Simulation summary

Crystal; Symmetry; Theory; Volume per atom [A^3/atom]; experimental value
ordered In0.5Ga0.5Se; R3m; HSE06+D3; 25.9; -
CrF2; Pbca; r²SCAN+U; 12.3; CrF2 (P21/c): volume = 12.96 Å³/atom (diffraction)
N15Ta5Ti8; P-1; DFT-r2SCAN; 10.4; -
Al2O3; C2/m; DFT-r2SCAN; 10.8; Al2O3 (R-3c): volume = 8.47 Å³/atom (diffraction)
Y2Sc4O9; P63cm; DFT-r2SCAN; 12.9; -
F6HfZn; Fm-3m; PBE0; 16.4; -
BiHg4Ra8Sn3; Pm-3m; DFT-r2SCAN; 41.1; -
AuOs2Sb3Zr3; Imm2; DFT-PBEsol; 21.3; -